When KAgO2 (No. 63) is calculated with r2SCAN+D4, the ΔHf is -0.79 eV/atom.

When CsIO3 (R3m) is calculated with SevenNet-0+D3(BJ) (machine-learned potential), the atomic volume is 20.6 Å³ per atom. When it is measured, the volume is 20.37 Å³/atom (296 K, diffraction).

When PdFeOTe (No. 129) (uniaxial [110] strain of -0.5%) is calculated with DFT-r2SCAN (remark: doubtful: it relaxed to a cell whose proportions differ from the given one's by over 8%), the lowest optical phonon frequency at Γ (imaginary shown as negative) is 40.18 cm⁻¹.

When SrZnSi (No. 194) is calculated with MS-PBEl, the DOS near EF (about ±0.2 eV) is 0.198 states/eV per atom.

When Sr2Au4ZnAgAl4 (No. 12) (pressure: 2 GPa) is calculated with DFT-r2SCAN (remark: without LO-TO splitting), the ω_max(Γ) is 311 cm⁻¹.

We ran DFT (LDA) on Ir2CuZn (No. 99) and found that its DOS near EF (about ±0.2 eV) is 0.751 states/eV per atom and its mean Fermi velocity ⟨vF⟩ is 3.655 10⁵ m/s.

When 1T-NbTe2 is calculated with rev-vdW-DF2, the DOS near EF (about ±0.2 eV) is 0.694 states/eV per atom and the mean Fermi velocity ⟨vF⟩ is 4.175 10⁵ m/s.

We ran optB88-vdW on ε-MoO3 and found that its lowest optical phonon frequency at Γ (imaginary shown as negative) is 97.15 cm⁻¹.

When Al5P2As2Sb (No. 160) is calculated with GFN1-xTB (tight binding), the atomic volume is 22.1 Å³ per atom.

When Rb2BaSnI6 (No. 146) is calculated with DFT-PBEsol, the compression modulus is 14 GPa.

When TiRh4 (No. 87) is calculated with LAK, the DOS near EF (about ±0.2 eV) is 0.684 states/eV per atom.

When hexagonal CrSi2 is calculated with DFT-HSE06, the atomic volume is 11.4 Å³ per atom. Measurements on CrSi2 (P6422) find a volume of 12.02 Å³/atom (diffraction).